Computed values

zirconium dialuminide [P6/mmm, #191] | DFT-PBEsol | elastic constant C33 178.7 GPa | elastic constant C44 85.80 GPa | Poisson's ratio (Hill average) 0.240 | longitudinal speed of sound in a polycrystal 6.778 km/s | transverse speed of sound in a polycrystal 3.965 km/s | elastic Debye temperature 502.1 K
NiAs-type nickel(II) telluride [P63/mmc, #194] | DFT-r2SCAN | elastic constant C33 151.8 GPa | elastic constant C44 27.20 GPa | Poisson's ratio (Hill average) 0.353 | longitudinal speed of sound in a polycrystal 4.240 km/s | transverse speed of sound in a polycrystal 2.019 km/s | elastic Debye temperature 256.7 K
Ag2CuSn [I-4m2, #119] | DFT-PBEsol | elastic constant C33 128.8 GPa | elastic constant C44 37.46 GPa | Drude plasma energy (mean over directions) 6.637 eV | Drude plasma energy (in the basal plane) 7.061 eV | Drude plasma energy (along c) 5.694 eV | resistivity times mean free path, ρλ (mean over directions) 12.31 10⁻¹⁶ Ω m²
Ga2AlP3 [P3m1] | DFT-PBEsol | elastic constant C33 171.6 GPa | elastic constant C44 44.56 GPa | Poisson's ratio (Hill average) 0.253 | Vickers hardness (empirical estimate) 7.631 GPa | longitudinal speed of sound in a polycrystal 6.564 km/s | transverse speed of sound in a polycrystal 3.773 km/s
Sc2InN3 [I4/mmm, #139] | DFT-PBEsol | elastic constant C33 336.7 GPa | elastic constant C44 137.3 GPa | Poisson's ratio (Hill average) 0.229 | longitudinal speed of sound in a polycrystal 8.014 km/s | transverse speed of sound in a polycrystal 4.751 km/s | elastic Debye temperature 690.3 K
Ti2TaAl5 [P4/mmm, #123] | DFT-PBEsol | elastic constant C33 219.3 GPa | elastic constant C44 101.1 GPa | Poisson's ratio (Hill average) 0.228 | longitudinal speed of sound in a polycrystal 6.578 km/s | transverse speed of sound in a polycrystal 3.904 km/s | elastic Debye temperature 513.4 K
CuAu-type In0.5Ga0.5P | DFT-PBEsol | elastic constant C33 113.7 GPa | elastic constant C44 52.36 GPa | Poisson's ratio (Hill average) 0.273 | Vickers hardness (empirical estimate) 6.094 GPa | longitudinal speed of sound in a polycrystal 5.342 km/s | transverse speed of sound in a polycrystal 2.984 km/s
CaGaGeH [P3m1, #156] | DFT-PBEsol | elastic constant C33 69.85 GPa | elastic constant C44 39.36 GPa | Poisson's ratio (Hill average) 0.194 | longitudinal speed of sound in a polycrystal 5.016 km/s | transverse speed of sound in a polycrystal 3.090 km/s | elastic Debye temperature 395.0 K
θ-TaN [P-6m2] | DFT-PBE | elastic constant C33 807.5 GPa | elastic constant C44 234.1 GPa | Poisson's ratio (Hill average) 0.214 | longitudinal speed of sound in a polycrystal 6.677 km/s | transverse speed of sound in a polycrystal 4.027 km/s | elastic Debye temperature 597.2 K
rhombohedral potassium niobate [R3m, #160] | DFT-PBEsol | elastic constant C33 240.0 GPa | elastic constant C44 37.65 GPa | Poisson's ratio (Hill average) 0.335 | longitudinal speed of sound in a polycrystal 6.557 km/s | transverse speed of sound in a polycrystal 3.267 km/s | elastic Debye temperature 466.1 K
thallium bismuth sulfide [R-3m, #166] | DFT-PBEsol | elastic constant C33 63.36 GPa | elastic constant C44 32.01 GPa | Poisson's ratio (Hill average) 0.279 | longitudinal speed of sound in a polycrystal 3.259 km/s | transverse speed of sound in a polycrystal 1.806 km/s | elastic Debye temperature 201.9 K
lanthanum phosphate [I41/amd, #141] | DFT-PBEsol | elastic constant C33 314.6 GPa | elastic constant C44 46.38 GPa | Poisson's ratio (Hill average) 0.362 | longitudinal speed of sound in a polycrystal 6.052 km/s | transverse speed of sound in a polycrystal 2.813 km/s | elastic Debye temperature 395.3 K [lab value: LaPO4 (monazite, P21/c): Poisson's ratio 0.28]
PbSnTe2 [R-3m] | DFT-PBEsol | elastic constant C33 67.88 GPa | elastic constant C44 48.27 GPa | Poisson's ratio (Hill average) 0.236 | longitudinal speed of sound in a polycrystal 3.372 km/s | transverse speed of sound in a polycrystal 1.982 km/s | elastic Debye temperature 205.4 K [lab value: Pb0.50Sn0.50Te (alloy, NaCl structure, Fm-3m): Debye temperature 181.7 K (from elastic constants, from room-temperature elastic constants)]
ordered GaP0.5Sb0.5 [P3m1, #156] | DFT-PBEsol | elastic constant C33 144.7 GPa | elastic constant C44 29.75 GPa | Poisson's ratio (Hill average) 0.257 | Vickers hardness (empirical estimate) 5.511 GPa | longitudinal speed of sound in a polycrystal 4.716 km/s | transverse speed of sound in a polycrystal 2.697 km/s
BaAlGeH [P3m1, #156], external pressure of 2 GPa | DFT-PBEsol | elastic constant C33 68.51 GPa | elastic constant C44 49.67 GPa | Poisson's ratio (Hill average) 0.203 | longitudinal speed of sound in a polycrystal 4.863 km/s | transverse speed of sound in a polycrystal 2.969 km/s | elastic Debye temperature 360.0 K
W5Ti3 [R32] | DFT-PBEsol | elastic constant C33 274.8 GPa | elastic constant C44 66.35 GPa | Poisson's ratio (Hill average) 0.403 | longitudinal speed of sound in a polycrystal 4.611 km/s | transverse speed of sound in a polycrystal 1.858 km/s | elastic Debye temperature 249.4 K
rhombohedral aluminum carbide, external pressure of 12 GPa | DFT-PBEsol | elastic constant C33 447.9 GPa | elastic constant C44 110.6 GPa | Poisson's ratio (Hill average) 0.253 | longitudinal speed of sound in a polycrystal 10.89 km/s | transverse speed of sound in a polycrystal 6.264 km/s | elastic Debye temperature 938.0 K
Nb2TaRu3 [P4/mmm, #123] | DFT-PBEsol | elastic constant C33 328.0 GPa | elastic constant C44 60.78 GPa | Drude plasma energy (mean over directions) 5.439 eV | Drude plasma energy (in the basal plane) 5.643 eV | Drude plasma energy (along c) 5.005 eV | resistivity times mean free path, ρλ (mean over directions) 7.602 10⁻¹⁶ Ω m²
In2AlP3 [I-4m2, #119] | DFT-PBEsol | elastic constant C33 102.3 GPa | elastic constant C44 47.29 GPa | Poisson's ratio (Hill average) 0.289 | Vickers hardness (empirical estimate) 5.420 GPa | longitudinal speed of sound in a polycrystal 5.432 km/s | transverse speed of sound in a polycrystal 2.959 km/s
ScCuAs2 [P4/nmm, #129] | DFT-PBEsol | elastic constant C33 138.5 GPa | elastic constant C44 58.17 GPa | Poisson's ratio (Hill average) 0.274 | longitudinal speed of sound in a polycrystal 5.254 km/s | transverse speed of sound in a polycrystal 2.930 km/s | elastic Debye temperature 382.3 K
Ga2AlN3 [I-4m2] | DFT-PBEsol | elastic constant C33 272.4 GPa | elastic constant C44 159.5 GPa | Poisson's ratio (Hill average) 0.261 | Vickers hardness (empirical estimate) 16.62 GPa | longitudinal speed of sound in a polycrystal 8.074 km/s | transverse speed of sound in a polycrystal 4.594 km/s
ordered Mg0.5Zn0.5O [P3m1, #156] | DFT-PBEsol | elastic constant C33 175.0 GPa | elastic constant C44 43.00 GPa | Poisson's ratio (Hill average) 0.353 | longitudinal speed of sound in a polycrystal 6.689 km/s | transverse speed of sound in a polycrystal 3.189 km/s | elastic Debye temperature 468.3 K
ε-ZrH2 [I4/mmm] | DFT-PBE | elastic constant C33 153.6 GPa | elastic constant C44 36.30 GPa | Poisson's ratio (Hill average) 0.384 | longitudinal speed of sound in a polycrystal 5.614 km/s | transverse speed of sound in a polycrystal 2.435 km/s | elastic Debye temperature 391.0 K
RbYS2 [R-3m] | DFT-PBEsol | elastic constant C33 83.14 GPa | elastic constant C44 28.23 GPa | Poisson's ratio (Hill average) 0.243 | longitudinal speed of sound in a polycrystal 4.759 km/s | transverse speed of sound in a polycrystal 2.773 km/s | elastic Debye temperature 307.5 K
HfWVC2 [R3m, #160] | DFT-PBEsol | elastic constant C33 483.4 GPa | elastic constant C44 143.6 GPa | Drude plasma energy (mean over directions) 4.190 eV | Drude plasma energy (in the basal plane) 4.181 eV | Drude plasma energy (along c) 4.208 eV | resistivity times mean free path, ρλ (mean over directions) 15.42 10⁻¹⁶ Ω m²
nickel selenide [P63/mmc, #194], using the NiS cell parameters | DFT-PBEsol | elastic constant C33 301.7 GPa | elastic constant C44 57.67 GPa | largest spin moment on one atom 0.000 μB | Drude plasma energy (mean over directions) 5.559 eV | Drude plasma energy (in the basal plane) 4.795 eV | Drude plasma energy (along c) 6.835 eV
Nb3CN2 [I4/mmm] | DFT-PBEsol | elastic constant C33 703.4 GPa | elastic constant C44 113.1 GPa | Drude plasma energy (mean over directions) 8.729 eV | Drude plasma energy (in the basal plane) 9.318 eV | Drude plasma energy (along c) 7.413 eV | resistivity times mean free path, ρλ (mean over directions) 5.543 10⁻¹⁶ Ω m²
TaTiMoP3 [P3m1, #156] | DFT-PBEsol | elastic constant C33 392.9 GPa | elastic constant C44 189.3 GPa | Drude plasma energy (mean over directions) 1.975 eV | Drude plasma energy (in the basal plane) 1.746 eV | Drude plasma energy (along c) 2.367 eV | resistivity times mean free path, ρλ (mean over directions) 30.10 10⁻¹⁶ Ω m²
rutile germanium dioxide | DFT-PBEsol | elastic constant C33 534.6 GPa | elastic constant C44 140.9 GPa | Poisson's ratio (Hill average) 0.260 | longitudinal speed of sound in a polycrystal 8.112 km/s | transverse speed of sound in a polycrystal 4.622 km/s | elastic Debye temperature 723.7 K [lab value: C33 599.4 GPa (single crystal, ultrasonics), C44 161.5 GPa (single crystal, ultrasonics), Poisson's ratio 0.26 (tetragonal, isotropic average), longitudinal speed of sound 8.56 km/s (rutile, 298 K), transverse speed of sound 4.9 km/s (rutile, 298 K), Debye temperature 870 K (tetragonal)]
lithium calcium germanate [I-42m, #121], under biaxial strain of +1.5% in the (001) plane | DFT-PBEsol | elastic constant C33 97.74 GPa | elastic constant C44 52.65 GPa | energy relative to the unstrained cell 2.488 meV/atom | mean in-plane stress, positive in tension 2.489 GPa | Poisson's ratio (Hill average) 0.261 | longitudinal speed of sound in a polycrystal 6.472 km/s
Ta2Mo3 [R-3m, #166] | DFT-r2SCAN | elastic constant C33 333.3 GPa | elastic constant C44 125.1 GPa | Drude plasma energy (mean over directions) 6.250 eV | Drude plasma energy (in the basal plane) 6.478 eV | Drude plasma energy (along c) 5.768 eV | resistivity times mean free path, ρλ (mean over directions) 9.791 10⁻¹⁶ Ω m²
MoSi2C3 [P3m1, #156] | DFT-PBEsol | elastic constant C33 474.5 GPa | elastic constant C44 96.13 GPa | Drude plasma energy (mean over directions) 2.527 eV | Drude plasma energy (in the basal plane) 2.942 eV | Drude plasma energy (along c) 1.360 eV | resistivity times mean free path, ρλ (mean over directions) 27.97 10⁻¹⁶ Ω m²